Computed values

| Crystal | Symmetry | System | Method | Formation energy [eV/atom] | experiment |
|---|---|---|---|---|---|
| Mn1 Zr1 | Pm-3m | no spin | r²SCAN | 0.20 | - |
| Cl5 Li4 Na1 | C2/m | - | r²SCAN | -2.06 | - |
| NiAs-type barium monoxide | P6_3/mmc | - | r2SCAN+rVV10 | -2.82 | BaO (Fm-3m): formation enthalpy = -553.5 kJ/mol |
| Ba2ThGeO6 | Fm-3m | - | HSE | -2.85 | - |
| Np1 O1 S1 | P4/nmm | - | r²SCAN | -2.85 | - |
| lithium tetrafluoroberyllate (Li2BeF4) | Fd-3m | - | r2SCAN+rVV10 | -3.36 | Li2BeF4 (R-3): formation enthalpy = -2274 kJ/mol (298 K) |
| Ag1 S4 V2 | C2/m | - | r²SCAN | -0.91 | - |
| Ag8 Co1 O1 | P4/nmm | - | r²SCAN | -0.15 | - |
| La2 Ni3 Pb2 | R-3m | - | r²SCAN | -0.33 | - |
| Cr1 H4 Sc1 | P4/mmm | - | r²SCAN | -0.36 | - |
| C6 Cu1 Fe1 N6 Rb2 | I4/mmm | - | r²SCAN | -0.06 | - |
| Sc4PtBi2 | I4/mcm | - | r²SCAN | -0.91 | - |
| Cu2 Na1 Rb1 Se4 | P4/m | - | r²SCAN | -0.62 | - |
| manganese diiodide (MnI2) | P-3m1 | - | r2SCAN+rVV10 | -0.81 | formation enthalpy = -58 kcal/mol (298 K) |
| Ca1 Mg2 Si2 | P4/mmm | no spin | r²SCAN | -0.32 | - |
| CsBr2F | P-6m2 | - | r2SCAN+rVV10 | -1.46 | - |
| Li4TiO4 | I222 | - | r2SCANh | -2.52 | - |
| Li2CuO2 | Immm | - | r²SCAN | -1.54 | formation enthalpy = -780.6 kJ/mol (powder, 298 K, HCl solution calorimetry at room temperature) |
| Al2 Re2 Ta3 V1 | C2 | - | r²SCAN | -0.34 | - |
| NiMnMoO6 | P312 | - | r2SCAN+U | -1.69 | - |
| O1 Pt1 Ti3 | I4/mcm | - | r²SCAN | -1.64 | - |
| FeMoO5 | Cm | - | r²SCAN | -1.62 | - |
| potassium iodide (KI) | P6_3/mmc | no spin | r²SCAN | -1.69 | KI (Fm-3m): formation enthalpy = -330 kJ/mol (298 K, thermochemical table) |
| At4 In1 K1 | I-42m | - | r²SCAN | -0.83 | - |
| Cu4Hf3O8 | R-3m | - | r²SCAN | -2.29 | - |
| BaPtPbF | P4/nmm | - | r²SCAN | -1.82 | - |
| Br6 Nb1 Te3 | P1 | - | r2SCAN+rVV10 | -0.63 | - |
| V5C4 | I4/m | - | GGA-PBEsol | -0.60 | - |
| Cu1 Lu1 S2 | P6_3mc | - | r²SCAN | -1.55 | - |
| Ga1 Li1 O4 Tl4 | I-4 | - | r²SCAN | -1.17 | - |
| Ti2Co3AlSn | R3m | - | GGA-PBE | -0.53 | - |
| Cd1 Mg3 S4 | P-43m | - | HSEsol | -1.37 | - |